DFT results

[HSE06] GeS (germanium(II) sulfide) (No. 166): theoretical minimum direct energy gap = 0.81 eV, theoretical electronic band gap Eg with SOC included = 0.48 eV; vs observed: GeS (Pnma): smallest direct gap 1.7 eV (single crystal, 20 K, photoreflectance); GeS (orthorhombic, Pnma): band gap 1.8 eV
[r2SCAN+rVV10] BONH2 (No. 2), (031) surface plane (remark: perhaps lowered by a distortion): surface energy per unit area = 0.2 J/m^2
[an optimally tuned hybrid (PBE-based)] TlCu3In6SiTe13 (P1): tuned amount of Fock exchange in the short range = 31.1 %, Wannier spread Ω of the orbital used for tuning = 3.27 Å²
[r2SCAN] K6AlO3 (No. 12), wavelength: 633, thickness: 10: yellowness (b*) = 71, C* = 72, solar absorptance of a flat surface = 43 %, T_vis (daylight, 10 nm thick film) = 96 %, photon-energy span of the hyperbolic band = 0.00 eV, polarised reflectance contrast ΔR at 633 nm = 24 points
[r2SCAN] CsLi2Tl2ScF8 (No. 164): modulus of elasticity in shear = 15 GPa, E = 41 GPa
[r2SCAN] DyMgNi4 (F-43m): modulus of elasticity in shear = 64 GPa, E = 166 GPa
[r2SCAN] CuAuAl4 (No. 123): electrical resistivity at 300 K = 7 uOhm cm
[r2SCAN] CaFe2O4-type BaDy2O4: volume = 16 Å^3/atom
[r2SCAN] Nb2Zn5Al (No. 123): modulus of elasticity in shear = 87 GPa, E = 215 GPa
[r2SCAN] Ba3PdSc2O7 (No. 123): density = 5.86 g/cm^3, formation energy with respect to competing phases = 55 meV/atom, energy of cohesion = 5.83 eV atom⁻¹
[r2SCAN+rVV10] Sb2S5 (antimonic sulfide) (No. 4): modulus of elasticity in shear = 4 GPa, E = 11 GPa
[HSE06] SnB2O5 (No. 14): theoretical minimum direct energy gap = 3.92 eV, density = 5.43 g/cm^3, formation energy with respect to competing phases = 91 meV/atom
[derived from AMSET without the carriers' screening of phonons (r2SCAN's bands fitted to HSE06's, with spin-orbit coupling), and from the phonons' Boltzmann equation (r2SCAN+rVV10)] HgInAlSe4 (No. 82): p-type zT_max at 600 K with κ_lat extrapolated from 300 K = 0.21
[r2SCAN] Sr4Ag2HgCd3V6O24 (C2/c): density = 5.37 g/cm^3, formation energy with respect to competing phases = 11 meV/atom, energy of cohesion = 5.18 eV atom⁻¹
[PBEsol] HfTaN (P4/nmm): modulus of elasticity in shear = 105 GPa, E = 275 GPa
[r2SCAN, for the best-conducting or the mean polarisation] Ni2Al3Si (No. 115) (remark: above a zero of ε1 at 2.18 eV that is too damped to count): lowest plasmon energy for the most conductive or the average polarisation = 17.49 eV
[r2SCAN] Ba3FeMoTcO9 (P4mm), wavelength: 555, thickness: 200: CIELAB a* = -1, yellowness (b*) = 22, C* = 22, solar absorptance of a flat surface = 75 %, T_vis (daylight, 200 nm thick film) = 1 %, photon-energy span of the hyperbolic band = 0.48 eV
[Boltzmann equation in PET-MAD, on a structure that the potential relaxed and DFT didn't] LiIn4P3TeS (No. 160), temperature: 300: directionally averaged lattice contribution to the thermal conductivity at room temperature (MLFF + BTE) = 13.66 W/(m K), MLIP-BTE lattice thermal conductivity κL in the best-conducting direction at room temperature = 19.65 W/(m K), lattice contribution to the thermal conductivity at room temperature, minimized over direction (Boltzmann equation, ML interatomic potential) = 1.68 W/(m K), max-to-min anisotropy ratio of the phonon thermal conductivity at room temperature from BTE calculations with a machine-learned force field = 11.69, mean phonon thermal conductivity κph at room temperature for isotopically pure material (Boltzmann transport, machine-learned force field) = 13.90 W/(m K), average phonon broadening relative to mode frequency at room temperature from the BTE with a machine-learning force field = 0.98 %
[SCAN] Ba2LaGaTeSe4 (No. 46): density = 5.57 g/cm^3
[r2SCAN, from the Fermi surface] Ni2Ga2Al (No. 164): ⟨ħω_p⟩ = 5.54 eV
[Boltzmann equation in PET-MAD, on a structure that the potential relaxed and DFT didn't] SrLaAlO4 (lanthanum strontium aluminate) (No. 107), temperature: 300: directionally averaged lattice contribution to the thermal conductivity at room temperature (MLFF + BTE) = 7.74 W/(m K), MLIP-BTE lattice thermal conductivity κL in the best-conducting direction at room temperature = 8.94 W/(m K), lattice contribution to the thermal conductivity at room temperature, minimized over direction (Boltzmann equation, ML interatomic potential) = 5.33 W/(m K), max-to-min anisotropy ratio of the phonon thermal conductivity at room temperature from BTE calculations with a machine-learned force field = 1.68, mean phonon thermal conductivity κph at room temperature for isotopically pure material (Boltzmann transport, machine-learned force field) = 7.75 W/(m K), average phonon broadening relative to mode frequency at room temperature from the BTE with a machine-learning force field = 2.50 %; vs observed: SrLaAlO4 (I4/mmm): thermal conductivity 6.1 W/(m K) (single crystal, Yb-doped laser crystal)
[r2SCAN] Al4SiO8 (C2/m), temperature: 900: κL along the highest-κ direction at 900 K (r2SCAN, BTE) = 12.07 W/(m K), κL (avg., isotopically pure, 900 K, r2SCAN-BTE) = 8.29 W/(m K), four-phonon scattering rate of heat-carrying phonons normalized to their total rate at 900 K (Boltzmann equation, r2SCAN functional) = 10.4 %, thermal-conductivity-weighted median phonon mean free path at 900 K from r2SCAN BTE calculations = 9.9 nm, r2SCAN phonon thermal conductivity in the a direction at 900 K from Boltzmann transport theory = 5.37 W/(m K), BTE-calculated b-direction phonon thermal conductivity κph at 900 K in r2SCAN = 12.07 W/(m K)
[HSE06] alpha-diarsenic triselenide, carriers: electrons: smallest vertical energy difference, up to 5 eV, between the electron band and the next band near the conduction band edge in HSE06 = 0.04 eV, HSE06-calculated limited DOS effective mass of electrons = 2.87 m_0
[r2SCAN] C15 ZrFe2: density = 7.54 g/cm^3, formation energy with respect to competing phases = -81 meV/atom, energy of cohesion = 5.20 eV atom⁻¹, density of states at the Fermi energy = 0.60 per eV per atom; vs observed: density 7614 kg/m³, or 7.614 g/cm³ (C15 Laves, polycrystal, X-ray density)